## β-thallium(I) tellurite
r²SCAN+rVV10 results
net magnetization: 0.00 μ_B/atom

## Gd2Ga9 (P-62m)
r2SCAN results
shear modulus μ: 24 GPa
Young's modulus of elasticity: 65 GPa

## Bi₂TeSe₂ (P3m1)
HSE06 results
theoretical minimum vertical gap between the valence and conduction bands: 1.00 eV
measured: Bi2TeSe2 (alloy, R-3m): band gap = 0.25 eV (ARPES at 10-80 K)

## B2 CoBe
r2SCAN results
incompressibility: 208 GPa

## U2BC (P21/m)
r2SCAN results
atomic volume: 14.3 Å³/atom

## Tl₂MnGeTe₄ (I-42m)
PBE results
ΔH_f: -0.19 eV per atom

## SmNi₄Cd (F-43m)
PBEsol results
remark: 4f moments left out
net magnetization: 0.00 μ_B/atom

## MgBe₂BP₂O₈(PO₄) (I-4)
HSE06 results
theoretical VBM–CBM gap: 7.14 eV

## KLuBeF6 (P21/m)
HSE06 results
atomic volume: 13.2 Å³/atom

## hexagonal barium dichloride
HSE06 results
theoretical minimum vertical gap between the valence and conduction bands: 5.84 eV

## Au₂TaI₂F₅ (P-1)
r²SCAN+rVV10 results
atomic volume: 22.5 Å³/atom

## Ir3Sn (I4/mmm)
r2SCAN results
ΔH_f: 0.01 eV per atom

## LaFeB (P4/nmm)
r²SCAN+rVV10 results
largest local moment: 1.84 μ_B
magnetisation μ_0M: 0.00 T
magnitude of the spin polarisation of the Fermi-level density of states: 0.0 %
min(E_non-FM) − E_FM: -16 meV per magnetic atom

## actinium(III) chloride (P6₃/m)
r²SCAN+rVV10 results
theoretical minimum vertical gap between the valence and conduction bands: 5.58 eV

## Co4Fe5Ge3O16 (Cm)
r²SCAN+U results
ΔH_f: -1.61 eV per atom

## Ba₂In (Pnma)
r2SCAN results
ΔH_f: -0.43 eV per atom

## Ni3MnFe2O8 (R-3m), element: Ni
PBEsol+U+V results
average linear-response Hubbard U: 8.19 eV
average metal–ligand intersite Hubbard V from linear response: 0.92 eV
d-orbital contribution to the valence band maximum from PBEsol+U+V: 18 %

## ZrMnPO (P4/nmm)
r²SCAN+rVV10 results
mass per unit volume: 6.06 g/cm³
signed distance to the hull of all other phases (positive above): 134 meV atom⁻¹
energy of cohesion: 5.87 eV per atom
electronic density of states at the Fermi level N(E_F): 0.21 per eV per atom

## Rb2CuCl4 (P21/c)
r²SCAN+rVV10 results
atomic volume: 29.3 Å³/atom
measured: Rb2CuCl4 (Cmce): volume = 28.70 Å³/atom (diffraction)

## divanadium pentoxide (I2₁3), spin-unpolarized
r2SCAN results
ΔH_f: -2.41 eV per atom
measured: V2O5 (Pmmn): formation enthalpy = -373 kcal/mol (298 K)

## phosphoryl nitride (Cc)
r2SCAN results
atomic volume: 11.6 Å³/atom

## Au3NbTe4 (P-43m)
r²SCAN+rVV10 results
theoretical VBM–CBM gap: 1.17 eV

## strontium pyroniobate (Cmc2₁)
r2SCAN results
negative of the energy of reaction with solid silicon: 1.37 eV per Si atom
first-step mass gain due to Si uptake: 5.9 %

## MgNi (P4/mmm)
PBE results
mass per unit volume: 4.86 g/cm³
signed distance to the hull of all other phases (positive above): 54 meV atom⁻¹
energy of cohesion: 3.27 eV per atom
electronic density of states at the Fermi level N(E_F): 0.38 per eV per atom